Calculated properties

crystal  symmetry  system  experimental value  method  remark  result
3R-molybdenum disulfide  R3m  sheared by +4.5% between the [11-20] and [0001] axes  unstrained MoS2 (2H, P63/mmc): hole mass 0.8 m_e (in the basal plane, 20 K, ARPES)  TASK  -  hole mass (harmonic mean over directions) 0.733 m_e
AlPS2Se2  P1  -  -  AM05  doubtful  hole mass (harmonic mean over directions) 0.934 m_e
C16H28N2S2Zn  C2  -  -  DFT (LDA)  -  hole mass (harmonic mean over directions) 1.870 m_e
BaSbS2F  P2_1/c  -  -  rVV10  -  hole mass (harmonic mean over directions) 2.533 m_e
SrPbHf2O6  Pmma  ordered Pmma structure with 67% unlike-atom pairs  -  DFT (r2SCAN)  -  hole mass (harmonic mean over directions) 0.752 m_e; median energy of the optical transitions 7.622 eV; energy relative to the Imm2 order 0.577 meV/atom
MgCN2 (magnesium cyanamide)  R-3m  under uniaxial strain of -2% in the [0001] direction  -  DFT (r2SCAN)  -  hole mass (harmonic mean over directions) 1.157 m_e; energy relative to the unstrained cell 4.993 meV/atom; uniaxial stress, positive in tension -7.274 GPa
WS2 (tungsten disulfide)  P-6m2  at 1.5 GPa  WS2 (single layer, P63/mmc): hole mass 0.39 m_e (monolayer, film, 300 K, parabolic fit of ARPES bands)  r2SCAN+D3(BJ)  -  hole mass (harmonic mean over directions) 0.808 m_e
BiTlF6  Fm-3m  uniaxial ε_[001] = +2.4%, ε_⊥ = 0  -  DFT-PBEsol  -  hole mass (harmonic mean over directions) 0.731 m_e; energy relative to the unstrained cell 6.023 meV/atom; uniaxial stress, positive in tension 3.865 GPa
MgB2GeO6  R-3  +3% shear strain between [1-100] and [0001]  -  DFT-PBEsol  -  hole mass (harmonic mean over directions) 1.478 m_e; energy relative to the unstrained cell 1.735 meV/atom; shear stress 2.135 GPa
C5H4N2O2  P2_1/m  at 1 GPa  -  HSE06+D3(BJ)  doubtful  hole mass (harmonic mean over directions) 5.846 m_e
MgZn3Po4  P-43m  -  -  DFT (r2SCAN)  -  hole mass (harmonic mean over directions) 0.087 m_e
Lu2Cu2SrPbS6  Amm2  uniaxial ε_[100] = +1.5%, ε_⊥ = 0  -  DFT (r2SCAN)  doubtful  hole mass (harmonic mean over directions) 1.454 m_e